Calculated properties

Experiment gives CuAl (C2/m) a volume of 14.03 Å³/atom (diffraction). We ran PET-OMat-S (machine-learned potential) on CuAl [P$\bar{6}$m2, no. 187] and found that its volume is 13.5 Å³/atom.
When ZrNa$_4$CO$_6$ [C2, no. 5] is calculated with DFT (LDA), the volume is 13.4 Å³/atom.
We ran PET-OMat-S (machine-learned potential) on a 2D slab of MoSeTe (biaxial strain ε$_∥$ = +3%) and found that its energy relative to the unstrained cell is 17.14 meV/atom and its mean in-plane stress, positive in tension is 2.557 N/m.
When monoclinic Al4TeSeS2 [#6] is calculated with HSE06@PBE, the theoretical smallest direct gap is 2.338 eV.
When WTaO$_4$ [Cmmm, no. 65] is calculated with PET-OMAD-S (machine-learned potential), the volume is 11.3 Å³/atom.
We ran GLLB-SC on ordered MoSe$_{0.25}$Te$_{1.75}$ [Pm, no. 6] (+3% equibiaxial strain in (001)) and found that its hole mass (harmonic mean over directions) is 1.701 m_e.
When β-Ge3N4 [P63/m] (+1.5% uniaxial strain along [1-100], other dimensions held) is calculated with DFT-PBEsol, the energy relative to the unstrained cell is 2.407 meV/atom and the uniaxial stress, positive in tension is 4.437 GPa.
We ran DFT (LDA) on SnFe$_5$N$_6$ [C2/m, no. 12] and found that its magnetic moment is 1.01 μB/atom.
When BN [Fmm2] is calculated with r2SCAN+rVV10, the lowest optical phonon at the zone centre (negative if imaginary) is 764.9 cm⁻¹.
We ran AM05 on nickel antimonide [Fm$\bar{3}$m, no. 225] (remark: doubtful: it includes the strain energy of another functional's geometry) and found that its energy relative to the P63/mmc structure is 304.1 meV/atom.
When ordered Sn$_{0.1}$Si$_{0.4}$Ge$_{0.5}$ [Cm, no. 8] (+3.6% equibiaxial strain in (010)) is calculated with DFT-PBE, the longest distance from Ge to its first shell of neighbours is 2.729 Å and the strain normal to the (010) plane is -1.382 %.
In experiments on CaBr2 (Pnnm) at ambient pressure, the density is 3.35 g/cm³ (298 K). When rutile-type calcium bromide [P4$_2$/mnm, no. 136] (at a pressure of 2 GPa) is calculated with DFT (r2SCAN), the lattice constant a is 6.672 Å, the lattice constant c is 4.290 Å, the density is 3.476 g/cm³, the mean distance to the nearest neighbour is 2.837 Å, the shortest distance from Ca to its first shell of neighbours is 2.837 Å and the longest distance from Ca to its first shell of neighbours is 2.853 Å.
When Sb [Pm-3m] is calculated with DFT (r2SCAN) (remark: doubtful), the density of states within about 0.2 eV of the Fermi level is 0.453 states/eV per atom.
When NiCo$_3$Zn$_2$O$_8$ [R$\bar{3}$m, no. 166] is calculated with PBE+U, the lattice constant a is 5.776 Å and the lattice constant c is 14.29 Å.
When BiLa$_3$O$_4$Cl$_4$ [I4mm, no. 107] is calculated with MACE-MPA-0 (machine-learned potential), the formation energy is -2.84 eV/atom.
We ran DFT (LDA) on Al$_4$CoPt [P4/mmm, no. 123] and found that its lowest optical phonon at the zone centre (negative if imaginary) is 104.9 cm⁻¹.
In the lab, unstrained CdO (Fm-3m) shows a volume of 12.95 Å³/atom (diffraction). When wurtzite cadmium oxide (+2% equibiaxial strain in (11$\bar{2}$0)) is calculated with DFT-PBEsol, the volume is 16.5 Å³/atom.
When YAgCs$_2$Cl$_6$ [Fm$\bar{3}$m, no. 225] is calculated with HSE06@PBE, the theoretical band gap is 5.34 eV.
When Pb2SnSSe2 [Immm] (-1.5% uniaxial strain along [100]) is calculated with DFT-PBEsol, the volume is 26.7 Å³/atom.
In the lab, InTe (I4/mcm) shows a density of 6.29 g/cm³ (298 K). We ran PBE+D3(BJ) on InTe [R3m] and found that its lattice constant a is 4.326 Å, its lattice constant c is 26.05 Å, its density is 5.720 g/cm³, its mean distance to the nearest neighbour is 2.826 Å and its shortest distance from In to another atom is 2.789 Å.
Experiment gives CdS (P63mc) a volume of 25.12 Å³/atom (diffraction). When hexagonal cadmium sulfide is calculated with DFT-PBEsol, the volume is 25.1 Å³/atom.
When ZrTaC [P3m1, no. 156] is calculated with PET-OMat-S (machine-learned potential), the volume is 15.5 Å³/atom.
When Sn$_6$SiC$_5$ [Cm, no. 8] (at a pressure of 4 GPa) is calculated with DFT (LDA), the density of states within about 0.4 eV of the Fermi level is 0.259 states/eV per atom.
When TaNi3 [Pmmn] (-3.6% uniaxial strain along [001], other dimensions held) is calculated with DFT-PBEsol, the density of states within about 0.2 eV of the Fermi level is 0.600 states/eV per atom, the energy relative to the unstrained cell is 20.90 meV/atom and the uniaxial stress, positive in tension is -16.08 GPa.